{"formula": "GaAlB2N4", "sg": "P3m1", "case": "(11-20) surface, 5.8 Å film", "xc": "LDA", "calculated min. direct gap [eV]": 2.096}
{"formula": "orthorhombic Si2N2O", "sg": "Cmc21", "case": "neutral O interstitial (O_i), 30-atom cell, from the pure elements", "xc": "PBE+D3", "remark": "doubtful: it includes the strain energy of another functional's geometry", "defect formation enthalpy ΔHf [eV]": 1.47}
{"formula": "beta-KBiS2(11-20) surface", "case": "6.1 Å film", "xc": "HSE06@PBE", "conduction band minimum below the vacuum level [eV]": 3.24}
{"formula": "tetragonal ordered Hf0.5Ti0.5O2", "sg": "I-4m2", "xc": "LAK", "remark": "doubtful: it includes the strain energy of another functional's geometry", "TiO2–HfO2 mixing energy (I41/amd endmembers as reference) [meV/atom]": 20.91}
{"formula": "ZnO(10-10) surface", "case": "8.5 Å film", "xc": "LDA", "calculated min. direct gap [eV]": 0.994, "experimental value": "bulk ZnO (wurtzite, P63mc): band gap 3.37 eV (bulk)"}
{"formula": "orthorhombic ordered LiTa0.5Nb0.5O3", "sg": "Amm2", "xc": "PBE", "calculated min. direct gap [eV]": 3.434}
{"formula": "PtNiSi2", "sg": "P4mm", "case": "(110) surface, 6.9 Å film", "xc": "PBEsol", "average nearest-neighbour interatomic distance [angstrom]": 2.350, "film thickness measured between the outermost atomic centers [angstrom]": 4.726, "smallest interatomic separation [angstrom]": 2.300}
{"formula": "2H delafossite CuInO2(11-20) surface", "case": "6.7 Å film", "xc": "PBE", "average nearest-neighbour interatomic distance [angstrom]": 1.911, "film thickness measured between the outermost atomic centers [angstrom]": 5.110, "smallest interatomic separation [angstrom]": 1.831}
{"formula": "hexagonal TaSe2", "sg": "P63/mmc", "case": "nanosheet, 1 layer", "xc": "optB86b-vdW", "near-Fermi-level density of states (DOS, window half-width ≈ 0.2 eV) [states/eV per atom]": 0.816}
{"formula": "wurtzite AlP", "sg": "P63mc", "case": "Sb substituting for P, 1 in 18", "xc": "PBEsol", "cell length a [angstrom]": 3.889, "length of lattice vector c [angstrom]": 6.378, "avg. dopant–NN distance (4 neighbors) [angstrom]": 2.584, "change in average atomic volume [%]": 2.010}
{"formula": "cubic Li2AuGa(110) surface", "sg": "F-43m", "case": "4.4 Å film", "xc": "PET-MAD-S 1.6 (machine-learned potential)", "surface energy [J m⁻²]": 0.75}
{"formula": "trigonal ordered Mg0.5Zn0.5Te", "sg": "P3m1", "case": "neutral Te monovacancy (V_Te) (next to 3 Mg and 1 Zn), 36-atom cell", "xc": "revTPSS", "calculated max. energy gap near EF [eV]": 1.402, "calculated energy of the lowest unoccupied state relative to the highest occupied state [eV]": 1.402}
{"formula": "CdZnSe2", "sg": "R3m", "case": "(11-20) surface, 4.2 Å film", "xc": "HSE06@PBE", "calculated energy band gap [eV]": 2.95, "experimental value": "bulk CdZnSe2 (alloy, F-43m): band gap 2.1 eV (experimental value quoted from Adachi's 2009 compilation)"}
{"formula": "NiCu", "case": "(11-20) film, about 7 Å thick ({110} on the underlying cubic axes), with Ag for the outermost Cu", "xc": "LDA", "magnetization M [μB per atom]": 0.18}
{"formula": "orthorhombic Fe2CoPt(010) surface", "sg": "Immm", "case": "8.5 Å film", "xc": "LDA", "magnetization M [μB per atom]": 1.93}
{"formula": "orthorhombic Sr3Zn4Sb4", "sg": "Immm", "xc": "PBEsol", "average volume per atom [Å³/atom]": 25.5}